Simulation summary

Calculations on AlCdCuS3 [Cm] (-2% biaxial strain in the (001) plane) with optB88-vdW yield a calculated band-gap energy of 0.81 eV. Calculations on Al4ZnP4S [R3m] with GW (G₀W₀@r2SCAN) yield a calculated band-gap energy of 2.51 eV. With hybrid DFT (HSE06), we obtain for Ag2SbS3 [Imm2] (remark: doubtful: it relaxed to a cell whose proportions differ from the given one's by over 8%) a calculated band-gap energy of 0.00 eV. Calculations on ZnPb2O2Cl2 [C2/m] with hybrid DFT (HSE06) yield a calculated band-gap energy of 3.53 eV. In experiments on TiO2 (phase not stated), the band gap is 3.0 eV (298 K). Calculations on hollandite TiO2 [I4/m] with GW (G₀W₀@r2SCAN) yield a calculated band-gap energy of 4.28 eV. With PBEsol+DMFT, we obtain for CoZr5 [P4/mmm] (+4.5% shear strain between [100] and [001]) a calculated band-gap energy of 0.00 eV. Calculations on Al2CO [P-4m2] (+2% biaxial strain in the (001) plane) with DFT (r2SCAN) yield a calculated band-gap energy of 1.75 eV. Calculations on BeZn4Se5 [R3m] with PBE0+SOC yield a calculated band-gap energy of 3.25 eV. With PBEsol+U, we obtain for CaLa2HfO6 [R3] a calculated band-gap energy of 4.46 eV. Calculations on Zn4As2IBr [I-4] (-1.6% biaxial strain in the (100) plane) with GW (G₀W₀@HSE06) yield a calculated band-gap energy of 2.62 eV. Experiment gives unstrained TaGaO4 (P2/c) a band gap of 4.61 eV (powder, diffuse reflectance). Calculations on wolframite-type TaGaO4 (+1% uniaxial strain along [100], other dimensions held) with hybrid DFT (HSE06) yield a calculated band-gap energy of 5.16 eV. Calculations on MoHf2N3 [Immm] with hybrid DFT (HSE06) yield a calculated band-gap energy of 0.00 eV. Calculations on Mg2V2IBr7 [Cm] with evGW@r2SCAN (remark: not the ground state) yield a calculated band-gap energy of 4.65 eV. Calculations on Al5PAs2Sb2 [Imm2] with hybrid DFT (HSE06) yield a calculated band-gap energy of 1.60 eV. With hybrid DFT (HSE06), we obtain for Al2GaP2Sb [I-4m2] a calculated band-gap energy of 1.63 eV. With SCAN+rVV10, we obtain for HgMgLiSb [F-43m] (on the lattice of LiMgHgBi) a calculated band-gap energy of 0.31 eV. With evGW0@r2SCAN, we obtain for MgNaAs [P4/nmm] a calculated band-gap energy of 2.30 eV. Calculations on InScY2N4 [Pmmm] (at 5 GPa) with DD-RSH-CAM yield a calculated band-gap energy of 1.73 eV. When LiO (P63/mmc) is measured, the optical gap is 3.0 eV (powder, 295 K, UV/Vis diffuse reflectance). With HSE12, we obtain for LiO [P-62m] a calculated band-gap energy of 4.87 eV. With HSE06+D3(BJ), we obtain for AuPSeS [P1] a calculated band-gap energy of 0.47 eV. Calculations on NbTi2Zr3N6 [P3m1] with vdW-DF3-opt1 yield a calculated band-gap energy of 0.00 eV. With PBE0, we obtain for In2Ga2AlN5 [R3m] a calculated band-gap energy of 2.26 eV. Calculations on ordered Cd0.8Zn0.2S [I-4m2] with DFT (LDA) yield a calculated band-gap energy of 1.08 eV. Calculations on SnCu2Ti [P4/mmm] (on the lattice of TiCu2Ge) with hybrid DFT (HSE06) yield a calculated band-gap energy of 0.00 eV. Experimentally, PbLi2GeS4 (I-42m) has an optical gap of 2.41 eV (reported as an indirect gap, at an unstated temperature). With hybrid DFT (HSE06), we obtain for PbLi2GeS4 [I-42m] a calculated band-gap energy of 3.05 eV. Calculations on AlBAs2 [P-4m2] (-3% biaxial strain in the (100) plane, other dimensions held) with hybrid DFT (HSE06) yield a calculated band-gap energy of 0.87 eV. Calculations on L12-ordered Pt3Cr with rev-vdW-DF2 yield a calculated band-gap energy of 0.00 eV. Calculations on La2PdPt [Amm2] with HSEsol yield a calculated band-gap energy of 0.00 eV. With SCAN, we obtain for AgTaHf [P4/nmm] a calculated band-gap energy of 0.00 eV. With AM05, we obtain for Ga3YN4 [R3m] a calculated band-gap energy of 1.51 eV. Calculations on AlPd2Pt [I4/mcm] with DFT (PBEsol) yield a calculated band-gap energy of 0.00 eV. Experiment gives unstrained Sc2O3 (bixbyite, Ia-3) a band gap of 6.3 eV. Calculations on Sc2O3 [Pbcn] (on the lattice of In2O3) with DD-r2SCANH yield a calculated band-gap energy of 6.06 eV.